Calculated properties

PBEsol run on ordered Mg0.25Cd0.25Hg0.25Zn0.25O in Cm finished: volume per atom = 14.0 Å^3/atom
HSE06 run on ZrReSn2S8 in C2/m finished: volume per atom = 23.2 Å^3/atom
PET-OMat-S (machine-learned potential) run on Al3CuAg2 in P-3m1 finished: volume per atom = 15.6 Å^3/atom
HSE06 run on Au4Pt5 in I4/mmm finished: volume per atom = 16.1 Å^3/atom
rVV10 run on beta-selenium dioxide, biaxially strained by -0.8% in the (001) plane finished: volume per atom = 14.6 Å^3/atom [measured: unstrained SeO2 (P42/mbc): volume = 14.58 Å³/atom (139 K, diffraction)]
r2SCAN run on In3RhPd2 in P-3m1 finished: volume per atom = 17.1 Å^3/atom
SG4 run on Ge7C in Amm2 finished: volume per atom = 19.7 Å^3/atom
r2SCAN run on Al3Rh2Nb in P4/mmm, biaxially strained by -1% in the (001) plane finished: volume per atom = 14.2 Å^3/atom
PBEsol run on CuLa5 in P4/mmm finished: volume per atom = 29.8 Å^3/atom
r2SCAN run on ordered Al0.5In0.5GaS2Se in P1, [010] axis strained uniaxially by +0.8% finished: volume per atom = 24.2 Å^3/atom
mBEEF run on YFrSe2 in R-3m, [11-20] axis strained uniaxially by -0.8% finished: volume per atom = 33.9 Å^3/atom
HSE06 run on B2 HfCo finished: volume per atom = 16.5 Å^3/atom [measured: volume = 15.84 Å³/atom (diffraction)]
AM05 run on wurtzite silicon carbide finished: volume per atom = 10.3 Å^3/atom [measured: volume = 10.34 Å³/atom (diffraction)]
B1WC run on chalcopyrite AgAlS2 in I-42d finished: volume per atom = 20.6 Å^3/atom [measured: volume = 20.80 Å³/atom (diffraction)]
LDA run on In4Sb3N in P-43m finished: volume per atom = 28.4 Å^3/atom
LDA run on WV4Zr in F-43m finished: volume per atom = 14.5 Å^3/atom
PBEsol run on Li3Na3TePo2 in Imm2, [001] axis strained uniaxially by +1.5% finished: volume per atom = 29.1 Å^3/atom
PBEsol run on V3HfN4 in I4/mmm finished: volume per atom = 9.3 Å^3/atom
LDA run on MoTiS2Se2 in P-6m2 finished: volume per atom = 18.5 Å^3/atom
BLYP run on Li3TaO4 (lithium orthotantalate) in C2/m finished: volume per atom = 10.0 Å^3/atom [measured: Li3TaO4 (C2/c): volume = 9.43 Å³/atom (293 K, diffraction)]
rVV10 run on Sn2SiSe6 in R-3 finished: volume per atom = 25.4 Å^3/atom
PET-OMat-S (machine-learned potential) run on SnMgZr4 in I422 finished: volume per atom = 22.7 Å^3/atom
r2SCAN run on cotunnite-type calcium chloride finished: volume per atom = 23.2 Å^3/atom [measured: CaCl2 (Pnnm): volume = 28.09 Å³/atom (diffraction)]
BLYP run on GaB3As3Bi in P3m1 finished: volume per atom = 19.0 Å^3/atom